DFT results

Calculations on Bi₃(TeO₆)(BO₃) (space group P6₃, #173) with rVV10 yield an a-axis length of 8.945 angstrom and a c-axis length of 5.831 angstrom. Experimentally, Bi3(TeO6)(BO3) (P63) has a = 8.751, c = 5.898 Å (293 K, diffraction).

Calculations on Mo₂BC (space group Cmcm, #63) with revTPSS yield an a-axis length of 3.085 angstrom, a cell parameter along the b axis of 17.373 angstrom and a c-axis length of 3.057 angstrom.

Calculations on Tl₂CdSnSe₄ (space group I4̄2m, #121) with LDA yield a computed energy gap of 0.20 eV. As measured, Tl2CdSnSe4 (I-42m) has a band gap of 1.39 eV (optical).

Calculations on chalcopyrite CuGaSe₂ (space group I4̄2d, #122) with SCAN yield an a-axis length of 5.593 angstrom and a c-axis length of 11.096 angstrom. In the lab, it shows a = 5.618 Å.